{"compound": "Hf2MnPb2", "space_group": "I4/mmm", "method": "r2SCAN", "V/N [Å^3/atom]": 23.8}
{"compound": "TaTi2NaN4", "space_group": "P63/mmc, hexagonal", "system": "no spin", "method": "r2SCAN", "formation enthalpy [eV per atom]": -1.45}
{"compound": "Cu2TiF6", "space_group": "P42/mnm", "method": "r2SCAN", "formation energy with respect to competing phases [meV per atom]": 121}
{"compound": "Al12Cd4BaTeSe8S12", "space_group": "Fmm2, orthorhombic", "system": "neutral cadmium-site vacancy, Cd-rich", "method": "r2SCAN", "formation energy E_f [eV]": 0.38}
{"compound": "AlTa3", "space_group": "Pm-3n, cubic", "method": "PBEsol", "calculated band-gap energy [eV]": 0.00, "measured": "AlTa3 (phase not stated): band gap 0 eV (metallic, no gap)"}
{"compound": "Pd4YBaGe2Si2", "space_group": "P4/mmm, tetragonal", "method": "r2SCAN", "shear modulus [GPa]": 34, "Young's modulus (Y) [GPa]": 90}
{"compound": "Zn2Pt6Ni", "space_group": "Amm2, orthorhombic", "method": "r2SCAN", "formation enthalpy [eV per atom]": -0.33}
{"compound": "Be2BPN4", "space_group": "I-4", "system": "(102) surface", "method": "PBEsol", "remark": "may be polar", "surface formation energy [J m-2]": 2.82}
{"compound": "AuCu3-type Ga3Sc", "method": "BEEF-vdW", "V/N [Å^3/atom]": 17.7, "measured": "volume 17.17 Å³/atom (diffraction)"}
{"compound": "InPt(10-10) slab", "space_group": "P63/mmc, hexagonal", "system": "slab: large", "method": "r2SCAN", "DFT-r2SCAN adsorption energy of atomic hydrogen [eV]": -0.40, "DFT-r2SCAN adsorption energy of atomic sulfur [eV]": -0.11, "E_ads(H) − E_ads(S) (r2SCAN) [eV]": -0.29}
{"compound": "InLaTe", "space_group": "P4/nmm, tetragonal", "system": "no spin", "method": "r2SCAN+rVV10", "V/N [Å^3/atom]": 31.0}
{"compound": "Hf3AlN2", "space_group": "P63/mmc, hexagonal", "method": "r2SCAN", "shear modulus [GPa]": 140, "Young's modulus (Y) [GPa]": 339}
{"compound": "B3 BeTe", "method": "the Wannier-Mott model (on r2SCAN's masses and permittivity)", "remark": "by the Wannier-Mott model", "calculated binding energy of the exciton associated with the optical gap [eV]": 0.05}
{"compound": "TiYSi", "space_group": "P4/nmm, tetragonal", "method": "PBEsol", "mean formation energy of a set of vacancies [eV]": 2.57}
{"compound": "Bi2MnLa", "space_group": "P4/nmm, tetragonal", "method": "r2SCAN", "shear modulus [GPa]": 33, "Young's modulus (Y) [GPa]": 83}
{"compound": "BiAg3Se4", "space_group": "C2/m, monoclinic", "method": "r2SCAN+rVV10", "calculated band-gap energy [eV]": 0.00}
{"compound": "WSiO5", "space_group": "I4/m, tetragonal", "method": "r2SCAN+rVV10", "shear modulus [GPa]": 39, "Young's modulus (Y) [GPa]": 100}
{"compound": "Be2GeSi7O18", "space_group": "P1, triclinic", "method": "HSEsol", "V/N [Å^3/atom]": 11.9}
{"compound": "Cr2Mg3O8", "space_group": "Cmce, orthorhombic", "method": "r2SCAN+U", "maximum on-site magnetic moment [μ_B]": 0.85, "magnetization [T]": 0.16, "energy of the lowest non-ferromagnetic order relative to the ferromagnetic state [meV per magnetic atom]": 5}
{"compound": "Ni2Nd2S(10-17) slab", "space_group": "R-3m, rhombohedral", "method": "r2SCAN", "work function Φ [eV]": 3.19}
{"compound": "Al3InP4(230) slab", "space_group": "Pmc21, orthorhombic", "method": "r2SCAN", "IP [eV]": 5.92}
{"compound": "Ba3O2(O2)", "space_group": "P63/mmc", "system": "(0001) surface", "method": "r2SCAN", "surface formation energy [J m-2]": 0.25}
{"compound": "B4As4S7", "space_group": "P-1, triclinic", "method": "r2SCAN+rVV10", "calculated band-gap energy [eV]": 2.27}
{"compound": "Ca5Cu2Ga2As4S2", "space_group": "R3m", "method": "HSE06", "calculated band-gap energy [eV]": 0.44}
{"compound": "BaHgSe2", "space_group": "Cmc21", "method": "QSGW with the vertex", "E_g (QSGW with vertex corrections) [eV]": 3.18, "E_g^dir (QSGW + vertex) [eV]": 3.21, "measured": "BaHgSe2 (Pmc21): band gap 1.56 eV (optical diffuse reflectance spectroscopy)"}
{"compound": "Zn5O4F2", "space_group": "Cm", "method": "DD-RSH-CAM with spin-orbit coupling", "calculated band-gap energy [eV]": 4.21}
{"compound": "Ti2PSe2", "space_group": "P63mc, hexagonal", "method": "r2SCAN", "formation enthalpy [eV per atom]": -1.28}
{"compound": "BiO2", "space_group": "P21/c, monoclinic", "method": "r2SCAN", "theoretical density [g/cm³]": 9.00, "formation energy with respect to competing phases [meV per atom]": 17, "E_coh [eV per atom]": 3.74}
{"compound": "Sn3Fe4Hf4Sb", "space_group": "P-43m, cubic", "method": "r2SCAN", "theoretical density [g/cm³]": 9.88, "E_coh [eV per atom]": 4.91, "density of states at the Fermi level [per eV per atom]": 0.292}
{"compound": "CaSrTeSe", "space_group": "P63mc, hexagonal", "method": "HSE06", "calculated band-gap energy [eV]": 2.40}
{"compound": "ZnCdCu4Ge2O8", "space_group": "Pbcm, orthorhombic", "method": "r2SCAN", "net spin moment [Bohr magnetons per atom]": 0.00}
{"compound": "ZnPt8Ni3", "space_group": "P-3m1, trigonal", "method": "r2SCAN", "formation enthalpy [eV per atom]": -0.21}